Simulation summary

formula; space group; experiment; theory; remark; result
B2 CoAl; Pm-3m; -; optB86b-vdW; -; volume per atom 11.4 A^3/atom
tetragonal europium orthovanadate; I41/amd, tetragonal; -; AM05; -; Eu spin moment 6.00 μ_B
gold(I) iodide; P42/ncm, tetragonal; -; B3LYP; it relaxed far from the starting structure; calculated min. direct gap 4.37 eV
crednerite (CuMnO2); -; bulk modulus = 116 GPa (monoclinic distorted delafossite, powder, synchrotron XRD in diamond anvil cell); AM05, Reuss's bound, as under hydrostatic pressure; -; compression modulus 96 GPa
CsLiSO4; Pnma; -; BEEF-vdW; -; E_f -1.92 eV per atom
cubic perovskite barium iridate; -; BaIrO3 (9R, C2/m): saturation moment per atom = 0.006 μB (single crystal, weak ferromagnetism, approximate, below Tc); BEEF-vdW; -; net spin moment 0.00 μB/atom
zircon-type YAsO4; I41/amd; a = 7.039, c = 6.272 Å (chernovite, single crystal); HSEsol; -; "a 7.009 Å; c-axis length 6.242 Å"
BaNd2Ti3O10; P21/m; -; revPBE+D3; of the electrons alone, at long wavelengths; "real part of the refractive index 2.31; Δn 0.115"
manganese bromide; P-3m1, trigonal; ordered moment = 5 μB (CdI2 type, for Mn); r²SCAN+rVV10; -; Mn spin moment 4.49 μ_B
body-centered cubic tungsten; -; longitudinal speed of sound = 5.41 km/s (bulk (plate) velocity, drawn), transverse speed of sound = 2.89 km/s (polycrystal, 295 K), Debye temperature = 315 K (bcc, calorimetric); PBEsol; -; "longitudinal velocity of sound 5.26 km/s; speed of sound (shear) 2.86 km/s; TD 379 K"
cadmium tin phosphide chalcopyrite; -; a = 5.9, c = 11.513 Å (X-ray diffraction); BEEF-vdW; -; "a 6.012 Å; c-axis length 11.755 Å"
CaF2; Fm-3m; volume = 13.59 Å³/atom (diffraction); LDA; -; volume per atom 12.6 A^3/atom